Simulation summary

[PET-MAD-S 1.6 (machine-learned potential)] ordered InP0.5As0.5 (P-3m1), P-3m1 configuration, 25% heteroatomic pairs: cell volume per atom = 22.2 A^3/atom
[PBEsol] Hg6S2SeTe3 (C2/m): cell volume per atom = 24.2 A^3/atom
[r2SCAN] Fe2AlS2 (I4/mmm): cell volume per atom = 16.1 A^3/atom
[HSE06] MoPtGa (Cmmm), -1% uniaxial strain along [100] (remark: doubtful: it relaxed to a cell whose proportions differ from the given one's by over 8%): cell volume per atom = 15.1 A^3/atom
[r2SCAN] Sr2Os4GeP3 (Amm2), at 3 GPa: cell volume per atom = 17.8 A^3/atom
[PET-OMat-S (machine-learned potential)] Cu2AlGaTe4 (Pc): cell volume per atom = 28.1 A^3/atom
[SevenNet-l3i5 (machine-learned potential)] Sr3PbCu2O6 (P1), Cm order: cell volume per atom = 15.1 A^3/atom
[AM05] CsRbLiSb (P2_1/m): cell volume per atom = 41.1 A^3/atom
[mBEEF] USrO4 (R-3m): cell volume per atom = 13.8 A^3/atom
[PET-OMat-S (machine-learned potential)] FeTeSe (P2/m): cell volume per atom = 19.0 A^3/atom
[PBEsol] NiPtTe10 (C2/m), under biaxial strain of +1% in the (001) plane: cell volume per atom = 27.9 A^3/atom
[MACE-MPA-0 (machine-learned potential)] Nb3Ir (Pm-3n): cell volume per atom = 17.4 A^3/atom; vs measured: volume = 16.92 Å³/atom (diffraction)